DFT results

Compound; Space group; System; Method; Result; experiment
V3Mo3Si2 (01-12); No. 155; -; r2SCAN; surface energy 2.93 J/m2; -
LiTl3Mo2O8; No. 186; -; r2SCAN; volume 17.6 Å³/atom; volume 17.64 Å³/atom (298 K, diffraction)
TbNiIn2; Cmcm; (170) surface, no spin; r2SCAN+rVV10; work function 3.57 eV; -
CaAl2As2O7; No. 155; -; HSE06, of the electrons alone, at long wavelengths; "birefringence 0.103; refractive index 1.706"; -